{"formula": "Ti2AlC MAX phase", "sg": "P63/mmc", "xc": "DFT (r2SCAN)", "volume per atom [Å³ per atom]": 13.8}
{"formula": "HgGe6SiSb2", "sg": "I-4m2", "xc": "r2SCAN, with independent particles", "Im(ñ) of the film at 365 nm": 2.66, "n_film(365 nm)": 3.84}
{"formula": "SiP4Se2", "sg": "P-1, No. 2", "xc": "r2SCAN+rVV10", "volume per atom [Å³ per atom]": 24.6}
{"formula": "TaAlSi", "sg": "Cmcm, No. 63", "case": "(111) surface plane", "xc": "DFT (r2SCAN)", "surface energy per unit area [J m⁻²]": 1.74}
{"formula": "monoclinic TaS3", "sg": "P2_1/m, No. 11", "xc": "DFT (r2SCAN)", "photon-energy span of the optically clear window above the lowest-lying plasmon mode [eV]": 0.17, "hyperbolic bandwidth [eV]": 0.40, "CIELAB chroma": 6, "lightness index L*": 69, "CIELAB a*": -5, "colour coordinate b*": 4}
{"formula": "MgCdSb2", "sg": "P2_1/c, No. 14", "case": "temperature: 300", "xc": "Boltzmann equation in PET-MAD, on a structure that the potential relaxed and DFT didn't", "average lattice thermal conductivity at 300 K from the Boltzmann transport equation with a machine-learned potential [W m-1 K-1]": 1.27, "lattice thermal conductivity along the most conductive direction at 300 K from the Boltzmann transport equation with a machine-learned potential [W m-1 K-1]": 1.40, "Boltzmann-transport lattice thermal conductivity κl along the poorest-conducting direction at 300 K from a machine-learned force field [W m-1 K-1]": 1.11, "ratio of largest to smallest principal lattice thermal conductivity at 300 K from the phonon Boltzmann equation with a machine-learnt potential": 1.26, "isotropic average of κl at 300 K in the absence of isotopic disorder (MLFF-based Boltzmann transport calculation) [W m-1 K-1]": 1.27, "average phonon broadening relative to mode frequency at 300 K from the BTE with a machine-learning force field [%]": 3.60}
{"formula": "Mg4HgS5", "sg": "R3m, No. 160", "xc": "DFT (r2SCAN)", "K0 [GPa]": 59}
{"formula": "CaScO2", "sg": "Fd-3m, No. 227", "case": "(311) surface plane", "xc": "DFT (r2SCAN)", "surface energy per unit area [J m⁻²]": 1.00}
{"formula": "Zr3Ag", "sg": "Pm-3m", "xc": "r2SCAN+rVV10", "magnetic moment [μB per atom]": 0.00}
{"formula": "Fe2W3O8", "sg": "Cc, No. 9", "xc": "r2SCAN+U", "volume per atom [Å³ per atom]": 11.4}
{"formula": "Rb2HfO3", "sg": "P2_1/m, No. 11", "xc": "r2SCAN0", "volume per atom [Å³ per atom]": 23.5}
{"formula": "rock-salt MnO", "sg": "Fm-3m, No. 225", "xc": "r2SCAN+U", "volume per atom [Å³ per atom]": 10.9, "observed": "volume = 10.97 Å³/atom (diffraction)"}
{"formula": "ZrNbB2S", "sg": "P3m1", "xc": "DFT (r2SCAN)", "volume per atom [Å³ per atom]": 12.5}
{"formula": "Y2Ge2O7", "sg": "C2/m", "xc": "DFT (r2SCAN)", "magnetic moment [μB per atom]": 0.00}
{"formula": "SnTa2O6", "sg": "P4, No. 75", "xc": "DFT (r2SCAN)", "K0 [GPa]": 138}
{"formula": "CuPt-ordered InGaSb2", "sg": "R3m, No. 160", "xc": "r2SCAN+rVV10", "formation energy from the elements [eV atom⁻¹]": -0.18}